Calculated properties

Compound, Space group, System, experiment, Theory, Remark, Result
21R-SiC, -, ε_biax = +0.8% in the (10-10) plane, unstrained SiC (P3m1): volume = 10.35 Å³/atom (diffraction), PBEsol, -, mean atomic volume 10.5 A^3/atom
BaSrTiSnO6, F-43m, -, -, PBEsol, -, theoretical lowest direct bandgap 3.131 eV
WMoN2, Cc, ε_biax = -3% in the (001) plane, -, PBEsol, -, D(E) averaged from about 0.4 eV below to about 0.4 eV above EF 0.442 states/eV per atom; energy relative to the unstrained structure 37.59 meV atom⁻¹; average in-plane stress (tensile positive) -20.14 GPa
B1 LiCl, -, ε_biax = +2.4% in the (110) plane, "unstrained LiCl (rock-salt, Fm-3m): band gap = 9.5 eV (approximate)", rSCAN, -, theoretical lowest direct bandgap 6.905 eV
Pd3Fe, Pm-3m, on the lattice of Ni3Fe, -, PBEsol, -, D(E) averaged from about 0.2 eV below to about 0.2 eV above EF 1.004 states/eV per atom; average band velocity magnitude at EF 3.247 10⁵ m/s; spin polarisation of the electronic states near the Fermi level -47.94 %; Hill-averaged shear modulus GH 195.6 GPa; VRH Young's modulus 534.7 GPa; elastic constant C11 805.3 GPa
Ba3SrSi8, R32, -, -, PET-OMat-S (machine-learned potential), -, "elastic constant C44 25.24 GPa; ν_VRH 0.286; speed of sound (longitudinal, polycrystalline) 4.646 km s⁻¹; transverse elastic wave velocity in the polycrystal 2.542 km s⁻¹; ΘD (elastic) 287.4 K"
WMoCSi, P3m1, -, -, PBE, without LO-TO splitting, top zone-centre optical mode 596 cm⁻¹
B2PN, P-4m2, -, -, HSE03, -, theoretical bandgap 1.04 eV